formula & space group & case & experiment & functional & remark & result \\
\hline
ZnTe & F-43m & -0.8% uniaxial strain along [001] & unstrained ZnTe (F-43m): volume = 28.08 Å³/atom (diffraction) & PET-OMAD-S (machine-learned potential) & - & volume 28.0 Å³/atom \\
MnCo & P-6m2 & -3% uniaxial strain along [0001] & - & MEAM (force field) & - & volume 11.4 Å³/atom \\
VSnS4 & P2/m & - & - & rVV10 & not the ground state & magnetic moment 0.00 μB/atom \\
HfV4C3 & P63/mmc & at 5 GPa & - & PBEsol & - & volume 10.7 Å³/atom \\